With SevenNet-0 (machine-learned potential), we obtain for monoclinic lanthanum orthoniobate (uniaxially strained by +1.6% along [001]) a volume of 14.5 Å³/atom. Measurements on unstrained LaNbO4 (C2/c) find a volume of 13.95 Å³/atom (diffraction). Calculations on strontium metavanadate (space group C2/m) ((010) in-plane biaxial strain of +2.4%, no out-of-plane cell relaxation) with PBEsol yield a lowest optical phonon at the zone centre (negative if imaginary) of 74.71 cm⁻¹, a mean electronic relative permittivity of 4.724 and a long-wavelength refractive index (mean over directions) of 2.173. With PBEsol, we obtain for ordered Cd0.6Hg0.4S0.8Te0.2 (space group Imm2) (at 2 GPa) a volume of 25.8 Å³/atom. Calculations on Hf4FeNi (space group P4/mmm) with HSE06 yield a formation energy of -0.01 eV/atom.